HgAg2I4 (P-42m, No. 111) was studied in DFT-LDA, where its calculated widest gap near the Fermi level equals 1.071 eV and its calculated gap between filled and empty levels equals 1.071 eV. Experiment gives HgAg2I4 (I-4) a band gap of 2.45 eV (nanostructure, diffuse reflectance).